Computed values

CsCl-type ruthenium monosilicide [Pm-3m], +2.4% shear strain between [001] and [110] by GGA-PBEsol → calculated band gap 0.0 eV [experiment: unstrained RuSi (P213): band gap 0.31 eV (activated resistivity)]
ScPb2TaO6 [Amm2], +3.6% biaxial strain in the (010) plane, other dimensions held by rev-vdW-DF2 → calculated band gap 2.9 eV
GeSi2 [P-3m1] by HSE → calculated band gap 1.2 eV
ZrGeSiO6 [P2], on the lattice of TiGeSiO6 by HSE → calculated band gap 6.5 eV